DFT results

With r2SCAN, we obtain for Pt4SiGe3 [Pm] (biaxial ε_∥ = +1%, (001) plane) a density of states N(E) averaged over approximately E_F ± 0.2 eV of 0.235 states/eV per atom, a strain energy per atom of 2.295 meV per atom and a half-trace of the in-plane stress tensor (compression negative) of 2.299 GPa. Calculations on 8H-SiC (+1.6% uniaxial deformation along [1-100]) with PBE yield a V/N of 10.6 Å3/atom. Experimentally, unstrained SiC (8-layer polytype, P63mc) has a volume of 10.34 Å³/atom (diffraction). Calculations on monoclinic ZrO2 with MACE-MPA-0 (machine-learned potential) yield a V/N of 12.3 Å3/atom. In the lab, it shows a volume of 11.88 Å³/atom (diffraction). With PBEsol, we obtain for cubic double perovskite Sr2GaSbO6 (remark: doubtful) a m_h* (harmonic average over directions) of 0.940 m_e. Calculations on Gd5Ni6Ga11 [Cmmm] with PBE+U yield a ΔE_f of -0.58 eV atom⁻¹. Calculations on PtNiGe2 [Pmc21] with SevenNet-l3i5 (machine-learned potential) yield a V/N of 15.2 Å3/atom. Calculations on MnFeNi2 [I-4m2] with PBEsol (remark: not the ground state) yield a total magnetic moment per atom of 1.77 Bohr magnetons per atom. Calculations on Zn3Bi2 [Pn-3m] (pressurized to 1.5 GPa) with r2SCAN yield a V/N of 26.5 Å3/atom.